Computed values

formula & space group & case & functional & remark & result & experimental value \\
\hline
AgCsBr2 & P4/nmm & - & DFT (PBEsol) & - & effective mass of electrons 0.26 mₑ & - \\
Au5AsS4 & P-1 & - & r2SCAN meta-GGA & - & mean atomic volume 20.6 Å³/atom & - \\
ZnFe2CrN & P4/mmm & - & DFT (PBEsol) & - & magnetization M 0.63 μB per atom & - \\
TiMn2ZnO6 & R3 & +1.5% equibiaxial strain in (0001) & r2SCAN meta-GGA & - & largest local magnetic moment (spin contribution) 4.179 μ_B; E_strain 5.346 meV/atom; mean in-plane stress (negative in compression) 5.570 GPa & - \\
Al2TiO5 & Pnnm & at 5 GPa & r2SCAN meta-GGA & - & longest Ti–X distance (X = first-shell neighbor) 1.814 angstrom; relative volume change -3.066 % & - \\
HgPb4SSe4 & I4/m & - & HLE17 & - & effective mass of electrons 0.23 mₑ & - \\
CoRh4Si2 & R-3m & - & MACE-MPA-0 (machine-learned potential) & - & formation energy per atom -0.55 eV atom⁻¹ & - \\
CdK2Rb2P2 & R-3m & - & BEEF-vdW & - & elastic-constant Debye temperature T_D 166.2 K & - \\
ZrHfBa2F12 & C222 & - & WC & doubtful: it includes the strain energy of another functional's geometry & formation energy per atom -3.90 eV atom⁻¹ & - \\
alpha-SnSe & Pnma & - & r2SCAN+rVV10 & - & theoretical minimum direct energy gap 1.148 eV & smallest direct gap 1.07 eV (orthorhombic (GeS-type, Pnma), single crystal, 20 K, photoreflectance) \\
Al2LuYO6 & P-3m1 & under uniaxial strain of -1% in the [1-100] direction & r2SCAN meta-GGA & - & mean atomic volume 11.5 Å³/atom & - \\
NiPt5 & P4/mmm & spin-restricted & DFT (PBEsol) & - & a-axis length 2.747 angstrom; c-axis length 11.33 angstrom; ρ_calc 20.09 g/cm^3; mean NN distance 2.661 angstrom & - \\